compound & symmetry & system & functional & atomic volume [Å3/atom] & experiment \\
\hline
Cs₃PS₃ & R3m & - & PET-MAD-S 1.6+D3(BJ) (machine-learned potential) & 33.2 & - \\
Pd₃TeS₃Se₂ & P3m1 & - & r2SCAN+D3(BJ) & 19.0 & - \\
Mg3IrAu2 & P4/mmm & - & HSE06 & 16.6 & - \\
ordered W₀.₇₅Mo₀.₂₅S₀.₅Se₁.₅ & P3m1 & (0001) biaxial strain, ε = +0.75% & optPBE-vdW & 21.2 & - \\
TiAg2Sb & P4/mmm & - & r2SCAN+SOC & 18.6 & - \\
Mg₂SiO₄ & P3̄m1 & - & r2SCAN-L & 10.4 & Mg2SiO4 (Pnma): volume = 10.37 Å³/atom (diffraction) \\
ordered Ga₀.₅Al₀.₅Sb & R3m & - & r2SCAN & 29.2 & - \\
In₄AlN₂Sb₃ & R3m & - & HISS & 24.6 & - \\